First-principles data

In2MnHf2S6 (C2/m)
functional: HSE06 hybrid DFT
net spin moment: 0.45 μB per atom

ordered CdS0.25Se0.75 (Amm2)
functional: r2SCAN meta-GGA
hole conductivity effective mass (directional harmonic mean): 0.291 m_e

Pb3O4 (lead(II,IV) oxide) (Pbam), -1% biaxial strain in the (001) plane
functional: DFT (PBEsol)
atomic volume: 16.3 Å^3/atom
measured: unstrained Pb3O4 (P42/mbc): volume 18.20 Å³/atom (293 K, diffraction)

Ag2HgSiS2Se2 (Fmm2)
functional: r2SCAN+D3(BJ)
CBM effective mass: 0.13 m_e

Ti2Co5NiAl4 (I4/mmm)
functional: HSE12s
theoretical band gap E_g: 0.00 eV

Li2SnO3 (Cmc21)
functional: DFT-LDA
hole conductivity effective mass (directional harmonic mean): 1.265 m_e

ordered SrAu5Al0.5Ga0.5 (P-4m2)
functional: r2SCAN meta-GGA
a-axis lattice constant: 7.205 Å
c-axis lattice parameter: 5.327 Å
mass density: 13.46 g cm⁻³
nearest-neighbor distance averaged over all atoms: 2.802 Å
min. Au–1NN distance: 2.663 Å
longest Au–neighbour distance in the first coordination sphere: 3.326 Å

Rb2PdPtO4 (C2), C2 order
functional: r2SCAN meta-GGA
N(E) within ~0.4 eV of E_F: 0.598 states/eV per atom
energy relative to the Amm2 ordering: 0.586 meV atom⁻¹